Computed values

Ti8ZrAl7N16 (P-1, No. 2), (031) slab by r²SCAN -> workfunction 2.61 eV
chromium metal (Im-3m, No. 229), (110) slab by r²SCAN -> workfunction 4.66 eV; vs experimental value: Cr (Im-3m): work function 4.5 eV
tetragonal tungsten monoboride, (110) slab by GGA-PBEsol -> workfunction 4.83 eV
Ga3Pd2La (P6/mmm, No. 191), (11-20) slab by GGA-PBEsol -> workfunction 4.03 eV